Calculated properties

| formula | symmetry | case | theory | remark | result | measured |
|---|---|---|---|---|---|---|
| YAl2In3Te6 | C2/m | - | mBEEF | - | volume per atom 31 A^3/atom | - |
| RbLiCrO4 | P31c | F substituting for O (5-fold site), 12.5% F | HSE06 | doubtful: the run may have ended in a false, metastable or unconverged electronic or spin state | computed largest E_g near the Fermi energy 2.798 eV; computed ε(lowest unoccupied) − ε(highest occupied) 0.000 eV; largest atomic spin magnetic moment 1.120 μB | - |
| La2GeI2 | R-3m | atomically thin sheet, 1 layer | LDA | - | computed minimum vertical band gap 0.276 eV | - |
| AgBi3O4Br2 | Amm2 | V(Br) (q = 0) defect (20-fold site), 30-atom cell, from the pure elements | SCAN+rVV10 | doubtful: it includes the strain energy of another functional's geometry | E_f 3.5 eV | - |
| RuIr2NiAl4 | P4mm | (110) slab, 6.3 Å film | HSE06 | - | computed band gap 0.0 eV | - |
| CuGaSTe | Cc | - | HSE06 | - | volume per atom 23 A^3/atom | - |
| FePd3 | R-3m | - | MS-PBEl | - | magnetic moment 1.0 μB per atom | FePd3 (Pm-3m): saturation moment per atom 1.147 μB (experimental moment per unit cell) |
| In3Bi3S8 | R-3m | - | r2SCAN | - | D(E) averaged from about 0.4 eV below to about 0.4 eV above E_F 0.229 states/eV per atom | - |
| MnRu3 | Pmmn | (001) slab, 9.2 Å film | TASK | - | work function φ 4.2 eV | - |
| InGa3AsSb3 | Pmm2 | neutral As-on-Sb antisite (site 3 of 3), 32-atom cell | HSE06 | - | computed largest E_g near the Fermi energy 0.263 eV; computed ε(lowest unoccupied) − ε(highest occupied) 0.263 eV | - |
| BaCu2InSe3S | Cm | - | r2SCAN | - | volume per atom 25 A^3/atom | - |
| BaMg2AgZn | I4mm | - | PET-MAD-S 1.6 (machine-learned potential) | - | lowest ω_opt(Γ) (< 0 if imaginary) 82.24 cm^-1 | - |
| Pb6Se5Te | P-3m1 | (10-10) slab, 11.3 Å film | r2SCAN | - | VBM depth below vacuum 5.0 eV | - |
| Ta6WC7 | P-1 | V(C) (q = 0) defect (site 2 of 4), 42-atom cell | r2SCAN | - | avg. 1NN radial relaxation around the defect (+ outward, − inward) 0.048 Å; maximum host-atom displacement Δr_max 0.176 Å | - |
| Sr2Ag3Zn4Sn | C222 | Ga(Zn) defect (site 1 of 3), 1 in 12 | PBEsol | - | substitution energy -0.3 eV | - |
| Zr2BN | Cmcm | (001) slab, 6.4 Å film | HSE06 | - | D(E) averaged from about 0.2 eV below to about 0.2 eV above E_F 0.386 states/eV per atom | - |